First-principles data

Within r2SCAN+rVV10, BaMnC [P4/nmm, no. 129] is found to have an average volume per atom of 20.4 Å³ per atom.
Ba2LaReO6 [Fm-3m, no. 225] was studied in r2SCAN, where its average volume per atom equals 16.0 Å³ per atom.
Within HSE06, Ag2CdSiSeS3 [Cm, no. 8] is found to have an average volume per atom of 23.3 Å³ per atom.
In2Se2S [I4_1md, no. 109] was studied in r2SCAN, where its average volume per atom equals 34.0 Å³ per atom.
HfWO4 [Cmmm, no. 65] was studied in r2SCAN, where its average volume per atom equals 12.0 Å³ per atom.
Ti4As3 [I-43d] was studied in PBEsol, where its average volume per atom equals 15.6 Å³ per atom.
BaYCuFeO5 [P4mm, no. 99] was studied in r2SCAN, where its average volume per atom equals 12.8 Å³ per atom.
Measurements on ScNiGa2 (Cmcm) find a volume of 15.59 Å³/atom (diffraction). ScNiGa2 [Cmcm] was studied in r2SCAN, where its average volume per atom equals 15.3 Å³ per atom.
Experimentally, Ca2PI (R-3m) has a volume of 29.75 Å³/atom (diffraction). Ca2PI [R-3m, no. 166] was studied in HSE06, where its average volume per atom equals 29.9 Å³ per atom.
Within r2SCAN+U, Ni2V4O9 [Cc, no. 9] is found to have an average volume per atom of 9.9 Å³ per atom.
HgSbAs [I2_12_12_1, no. 24] was studied in rev-vdW-DF2, where its average volume per atom equals 28.8 Å³ per atom.
Y2PtSn [Fm-3m] was studied in r2SCAN+rVV10, where its average volume per atom equals 23.7 Å³ per atom.
Sr3In2O5F2 [I4/mmm] was studied in r2SCAN, where its average volume per atom equals 15.4 Å³ per atom.
Within r2SCAN, DyTi2Ga4 [I4/mmm, no. 139] is found to have an average volume per atom of 17.6 Å³ per atom.
chalcopyrite CuGaTe2 [I-42d, no. 122] (treated as non-magnetic) was studied in r2SCAN+rVV10, where its average volume per atom equals 26.9 Å³ per atom.
Ti5Tc4Cu [P4/mmm, no. 123] was studied in r2SCAN, where its average volume per atom equals 14.7 Å³ per atom.
Within r2SCAN, CdAlSbTe [Pmm2, no. 25] is found to have an average volume per atom of 32.2 Å³ per atom.
Within r2SCAN, CuCdAlS3 [Cm, no. 8] is found to have an average volume per atom of 20.5 Å³ per atom.
Ir6Ga3Sn2B2 [P-62m, no. 189] was studied in r2SCAN, where its average volume per atom equals 15.1 Å³ per atom.
Mg2ZnAs2 [P3m1] was studied in r2SCAN, where its average volume per atom equals 19.9 Å³ per atom.
Measurements on Cr23C6 (Fm-3m) find a volume of 10.41 Å³/atom (diffraction). Cr23C6 [Fm-3m] was studied in PBEsol, where its average volume per atom equals 9.8 Å³ per atom.
Co7Pd [P-6m2, no. 187] was studied in r2SCAN, where its average volume per atom equals 11.3 Å³ per atom.
WIr2 [Pnma, no. 62] was studied in r2SCAN, where its average volume per atom equals 14.6 Å³ per atom.
Fe5B2 [C2/c, no. 15] was studied in r2SCAN, where its average volume per atom equals 9.8 Å³ per atom.
WRh8 [I4/mmm] was studied in r2SCAN, where its average volume per atom equals 13.9 Å³ per atom.
Within r2SCAN, PbZrF6 [Cmme, no. 67] is found to have an average volume per atom of 14.1 Å³ per atom.
Measurements on Cs2B12H12 (Fm-3) find a volume of 13.80 Å³/atom (diffraction). Within r2SCAN, Cs2B12H12 [Fm-3, no. 202] is found to have an average volume per atom of 13.8 Å³ per atom.
Within r2SCAN, τ-Co20Al3B6 is found to have an average volume per atom of 9.7 Å³ per atom.
Experimentally, Ti2Sn (P63/mmc) has a volume of 17.81 Å³/atom (diffraction). Ti2Sn [P6_3/mmc, no. 194] was studied in r2SCAN, where its average volume per atom equals 18.2 Å³ per atom.
As measured, Sc3InN (Pm-3m) has a volume of 17.60 Å³/atom (diffraction). Within r2SCAN, antiperovskite Sc3InN [Pm-3m, no. 221] is found to have an average volume per atom of 17.7 Å³ per atom.
Measurements on Rb2KInF6 (Fm-3m) find a volume of 18.78 Å³/atom (298 K, diffraction). elpasolite Rb2KInF6 was studied in r2SCAN, where its average volume per atom equals 19.0 Å³ per atom.
As measured, Na3Fe(CO3)(PO4) (P21/m) has a volume of 11.69 Å³/atom (diffraction). bonshtedtite (Na3Fe(CO3)(PO4)) was studied in r2SCAN+U, where its average volume per atom equals 11.6 Å³ per atom.